First-principles data

| Compound | Symmetry | System | Functional | Remark | Result | experimental value |
|---|---|---|---|---|---|---|
| K2Mo3As3 | No. 187 | P substitutional on As (site 1 of 2), substituted fraction x = 1/12 | DFT-r2SCAN | - | a 10.16 Å; unit-cell edge length c 4.432 Å; doped-site bond distance d_avg, averaged over the 4 nearest neighbours 2.517 Å; change in average atomic volume -0.435 % | - |
| IrCo4Ag3 | P3m1 | - | r²SCAN+rVV10 | - | net magnetization 1.0 μB/atom | - |
| CoPdNi(100) | No. 12 | t_film = 21.3 Å | PET-OMat-S (machine-learned potential) | - | surface formation energy 1.7 J/m2 | - |
| Sn2Si5 | No. 1 | B substitutional on Si (site 10 of 10), substituted fraction x = 1/20 | DFT (LDA) | - | near-Fermi-level density of states (DOS, window half-width ≈ 0.4 eV) 0.110 states/eV per atom | - |
| La3Ni7Cu2 | No. 12 | - | HISS | - | calculated band gap 0.0 eV | - |
| Al2SnSe | No. 122 | - | PET-OMAD-S+D3(BJ) (machine-learned potential) | - | elastic stiffness constant C44 28.48 GPa; maximum zone-centre vibrational frequency of the computational cell 347.7 cm⁻¹; VRH Poisson's ratio 0.313; polycrystalline longitudinal sound velocity 4.571 km s⁻¹; polycrystalline transverse sound velocity 2.383 km s⁻¹; Debye temperature from elastic constants 268.6 K | - |
| BaFeO6I | P312 | (11-20) surface, 5.2 Å film | DFT-HSE06 | not the ground state; doubtful: the cell isn't fully relaxed | highest spin magnetic moment among all atomic sites 0.784 Bohr magnetons | - |
| Ba2ZnAsSb | P21/m | - | MACE-MPA-0 (machine-learned potential) | - | Hill-averaged shear modulus GH 14.21 GPa; modulus of elasticity (Hill average) 36.37 GPa; VRH Poisson's ratio 0.280 | - |
| Hf3NbAl2 | P-3m1 | (10-10) surface, 8.3 Å film | vdW-DF-cx | - | near-Fermi-level density of states (DOS, window half-width ≈ 0.2 eV) 0.918 states/eV per atom | - |
| KIrF6 | R-3m | (11-20) surface, 7.6 Å film | DFT-PBEsol | - | electron work function 7.0 eV | - |
| AgCu3Zn4 | No. 123 | Cd substitutional on Cu (site 3 of 3), substituted fraction x = 1/12 | DFT-r2SCAN | doubtful: the k-mesh, or the interpolation on it, may be too coarse | a 3.951 Å; unit-cell edge length c 6.947 Å | - |
| Ba2Pt5Cu5 | No. 47 | - | DFT-r2SCAN | - | near-Fermi-level density of states (DOS, window half-width ≈ 0.4 eV) 0.362 states/eV per atom | - |
| Pd12CuIn3 | No. 123 | Cd substitutional on Pd (site 1 of 5), substituted fraction x = 1/24 | DFT-r2SCAN | - | a 4.033 Å; doped-site bond distance d_avg, averaged over the 12 nearest neighbours 2.763 Å; change in average atomic volume 0.838 % | - |
| ordered MoSe1.5Te0.5 | No. 10 | free-standing 2D crystal, 1L | HSE06+D3 | - | calculated band gap 1.9 eV | MoSe1.5Te0.5 (alloy, P63/mmc): optical gap = 1.42 eV (1 layer, photoluminescence peak) |
| HfS2 | R-3m | sheet, 3 layers | HSEsol | - | calculated minimum direct energy gap 2.807 eV | - |
| ZnGeO3 | No. 62 | P substitutional on Zn, substituted fraction x = 1/8 | DFT-HSE06 | doubtful: it includes the strain energy of another functional's geometry | substitution energy E_sub 3.7 eV | - |